First-principles data

According to r2SCAN+rVV10, the neutral Sb self-interstitial in ordered Sb2Se0.5Te2.5 (P-1) (30-atom cell, from the pure elements) (remark: doubtful: it includes the strain energy of another functional's geometry) has a formation energy of 2.3 eV.
At the LDA level, a (010)-oriented InCsTe3 surface (P2_1/c) (13.3 Å film) (remark: doubtful: it includes the strain energy of another functional's geometry) shows a surface energy of 0.2 J/m2.
At the HSE06 level, sylvite (potassium chloride) shows a calculated widest gap near the Fermi level of 6.287 eV and a calculated gap between filled and empty levels of 6.287 eV. Experiment gives it a band gap of 8.5 eV (NaCl structure, approximate value).
According to r2SCAN, a (100)-oriented epsilon-InAu3 surface (7.1 Å film) (remark: doubtful: it includes the strain energy of another functional's geometry) has a surface energy of 0.7 J/m2.
At the PBEsol level, a neutral Al-on-Cu antisite (4-fold site) in Cu3In2AlO6 (C2/m) (36-atom cell, from the pure elements) shows a formation energy of -0.7 eV.
At the PBEsol level, a (001)-oriented ordered Sn0.5Ge0.5O2 surface (P2_1/c) (7.4 Å film) shows an ionization energy of 7.4 eV.
At the HSE06 level, a two-dimensional crystal of Ge3Bi3Sb2AsSe12 (remark: doubtful: it includes the strain energy of another functional's geometry) shows an energy of mixing from GeBiSbSe4 and GeBiAsSe4 as such sheets of -6.181 meV/atom.
According to PBEsol, a (100)-oriented AlGa2P3 surface (I-4m2) (3.9 Å film) has an electron affinity of 3.8 eV.
According to PET-OMAD-S+D3(BJ) (machine-learned potential), Ga6Te2SSe3 (P321) has a shear modulus (Hill average) of 21.18 GPa, a Young's modulus (Hill average) of 53.24 GPa, a highest zone-centre vibration of the computed cell of 334.5 cm⁻¹ and an energy of mixing from Ga2TeSe and Ga2SSe in the P-6m2 structure of -5.765 meV/atom.
According to LDA, a (010)-oriented ordered ZnS0.75Se0.25 surface (Cm) (9.8 Å film) has a calculated smallest direct gap of 2.284 eV.
According to PBEsol, Na3AsSe3 (P2_13) has a lattice constant a of 8.807 Å. Measurements on it find a = 8.925 Å (single crystal, single-crystal X-ray diffraction).
According to vdW-DF2, a two-dimensional crystal of MoW2S3Se3 (Cm) (2 layers) (remark: doubtful) has an electron affinity of 4.8 eV.
According to PBEsol, the (001) surface of Y5Ru2 (C2/c) (3.6 Å film) has a density of states within about 0.2 eV of the Fermi level of 0.873 states/eV per atom.
According to HSEsol, AlIn2P2As (P3m1) has a calculated band gap of 1.2 eV.
According to r2SCAN, a (111)-oriented surface of yttrium hexaboride (YB6) (Pm-3m) (7.1 Å film) (remark: doubtful: it includes the strain energy of another functional's geometry) has a surface energy of 1.4 J/m2.
At the PBE+D3(BJ) level, a neutral H interstitial in GaAlP2 (P-4m2) (32-atom cell, from the pure elements) (remark: doubtful: it includes the strain energy of another functional's geometry) shows a formation energy of 1.9 eV.
At the PBEsol level, a substitutional Se impurity at the N site (next to 6 Nb) in Nb2TaN3 (P-6m2) (1 in 12) shows a lattice constant a of 2.979 Å, a lattice constant c of 8.747 Å, a mean distance from the doped site to its 6 nearest neighbours of 2.383 Å and a change in volume per atom of 5.201 %.
According to r2SCAN0, a neutral vacancy on the Se sublattice in chalcopyrite copper aluminum diselenide (32-atom cell) has a calculated widest gap near the Fermi level of 3.261 eV and a calculated gap between filled and empty levels of 3.261 eV. Experiment gives undoped CuAlSe2 (I-42d) a band gap of 2.72 eV (298 K, direct).
At the PBE level, WMoSi4 (C2/m) shows a bulk modulus of 212 GPa.
According to PET-OMat-S+D3(BJ) (machine-learned potential), a substitutional Pb impurity at the Ga site (next to 1 In and 3 Se) in ordered In0.5Ga0.5S0.25Se0.75 (P3m1) (under +1% of biaxial strain in the (0001) plane (on the ordered crystal's own axes), 1 in 8) has a substitution energy of 1.2 eV.
At the PBE level, a (100)-oriented B27 titanium monosilicide surface (9.8 Å film) shows a work function of 3.0 eV.
According to PBEsol, a substitutional Li impurity at the Cu site in CuBa2HgO4 (P4/mmm) (1 in 4) has a substitution energy of -2.0 eV.
At the PET-OMat-S (machine-learned potential) level, a neutral vacancy on the Sc sublattice (site 3 of 3) in ordered Sc0.6In0.2Al0.2N (R3m) (30-atom cell, from the pure elements) shows a formation energy of 8.7 eV.
According to PBE, the (11-20) surface of Ga4AlP2As3 (R3m) (7.8 Å film) has an electron affinity of 4.0 eV.
At the r2SCAN+rVV10 level, a (111)-oriented L12 Pt3Ag surface (Pm-3m) (6.8 Å film) shows a work function of 5.5 eV.
At the LDA level, a (001)-oriented simple cubic germanium surface (Pm-3m) (8.1 Å film) shows a work function of 4.6 eV. Measurements on Ge (diamond, Fd-3m) find a work function of 4.7 eV ((001) face, UPS).
According to r2SCAN, NiPdIr2Ge4 (Pm) (remark: doubtful: it includes the strain energy of another functional's geometry) has a formation energy of -0.4 eV/atom.
According to PBE+D3(BJ), a neutral Al antisite on the In site in InAlZnSe4 (I-4) (35-atom cell) has a calculated widest gap near the Fermi level of 1.699 eV and a calculated gap between filled and empty levels of 1.699 eV.
According to PBEsol, S substituting for N (site 3 of 5) in Nb3MoCrN5 (P3m1) (5% S) has a density of states within about 0.4 eV of the Fermi level of 0.446 states/eV per atom.
According to MACE-MPA-0+D3(BJ) (machine-learned potential), a two-dimensional crystal of beta-gallium(II) sulfide (P6_3/mmc) (1 layer) has a cleavage energy of 0.3 J/m2.
According to PET-OMat-S+D3(BJ) (machine-learned potential), Al3In3SbP2As3 (P31m) has a shear modulus (Hill average) of 30.59 GPa, a Young's modulus (Hill average) of 79.03 GPa, a highest zone-centre vibration of the computed cell of 398.7 cm⁻¹, an energy of mixing from InAlPAs and InAlSbAs in the P3m1 structure of -11.48 meV/atom, a Poisson's ratio (Hill average) of 0.292 and a Vickers hardness (empirical estimate) of 4.619 GPa.
According to PBEsol, the neutral Al self-interstitial in Al4SiO8 (C2/m) (26-atom cell, from the pure elements) has a formation energy of 3.2 eV.